With DD-RSH-CAM, we obtain for a neutral Se-on-Ge antisite in Cs2GeSe4 (P-1) (28-atom cell) a calculated widest gap near the Fermi level of 2.368 eV and a calculated gap between filled and empty levels of 2.368 eV.
Calculations on SrAlSiN3 (P21) with r2SCAN yield a calculated widest gap near the Fermi level of 3.881 eV and a calculated gap between filled and empty levels of 3.881 eV.
Calculations on an Ag-on-Cu substitution in Cu2CdSiSe2Te2 (Fmm2) (dopant: Ag, 25%) with DD-r2SCANH+SOC yield a calculated widest gap near the Fermi level of 1.070 eV and a calculated gap between filled and empty levels of 1.070 eV.
With HSE06, we obtain for a K-on-Ca substitution in titanite-type CaGe2O5 (C2/c) (site fraction 1/4) a calculated widest gap near the Fermi level of 2.186 eV, a calculated gap between filled and empty levels of 2.186 eV, a net spin moment of the cell of 1 μB and a largest spin moment on one atom of 0.799 μB.
Calculations on a Pb-on-Zn substitution in Zn2PN3 (Cmc21) (site fraction 1/12) with PBEsol+D3(BJ)+U yield a calculated widest gap near the Fermi level of 1.933 eV and a calculated gap between filled and empty levels of 1.933 eV. In the lab, undoped Zn2PN3 (Cmc21) shows a band gap of 3.7 eV (powder, diffuse reflectance).
Calculations on a neutral At vacancy in Cs2NaLuAt6 (Fm-3m) (simulation box of 30 atoms) with PBEsol yield a calculated widest gap near the Fermi level of 1.543 eV and a calculated gap between filled and empty levels of 0.033 eV.
With PBEsol, we obtain for CoAsS (P213) a calculated widest gap near the Fermi level of 0.871 eV and a calculated gap between filled and empty levels of 0.871 eV. When CoAsS (cobaltite, Pca21) is measured, the band gap is 0.6 eV (298 K).
With HISS, we obtain for a neutral Ni vacancy in Ti3Pt2NiSi3 (P3m1) (simulation box of 36 atoms) a calculated widest gap near the Fermi level of 0.899 eV and a calculated gap between filled and empty levels of 0.899 eV.
Calculations on As substituting for P in Mg2PN3 (Cmc21) (8.33% As) with HSE06 yield a calculated widest gap near the Fermi level of 4.965 eV and a calculated gap between filled and empty levels of 4.965 eV. In the lab, undoped Mg2PN3 (Cmc21) shows a band gap of 5.0 eV (powder, diffuse reflectance).
With SCAN+rVV10, we obtain for a Br-on-S substitution (site 1 of 3) in HfSn3S4Se4 (P1) (site fraction 1/12) a calculated widest gap near the Fermi level of 0.610 eV and a calculated gap between filled and empty levels of 0.000 eV.
With HSE06, we obtain for a neutral Li interstitial in BeCdGe2As4 (I-4) (32-atom cell) a calculated widest gap near the Fermi level of 0.749 eV and a calculated gap between filled and empty levels of 0.000 eV.
With HSE12s, we obtain for La2W2O9 (P-1) a calculated widest gap near the Fermi level of 4.884 eV and a calculated gap between filled and empty levels of 4.884 eV.
With HISS, we obtain for a neutral Ga-on-As antisite defect (site 2 of 3) in Ga8P3As5 (P2) (simulation box of 32 atoms) (remark: doubtful) a calculated widest gap near the Fermi level of 0.976 eV, a net spin moment of the cell of 2 μB and a largest spin moment on one atom of 0.228 μB.
Calculations on a Ba-on-Rb substitution in RbNaMg2P2 (P4mm) (site fraction 1/8) with PBEsol yield a calculated widest gap near the Fermi level of 1.189 eV and a calculated gap between filled and empty levels of 0.000 eV.
With HSE06, we obtain for an In-on-Ge substitution in GeTe2 (I-42d) (dopant: In, 10%) a calculated widest gap near the Fermi level of 0.297 eV and a calculated gap between filled and empty levels of 0.000 eV. Experiment gives GeTe2 (amorphous) an optical gap of 0.85 eV (film, as-deposited, 100 nm thick, Tauc plot).
Calculations on K3Au3As2 (R-3m) with sX-LDA yield a calculated widest gap near the Fermi level of 1.504 eV and a calculated gap between filled and empty levels of 1.504 eV.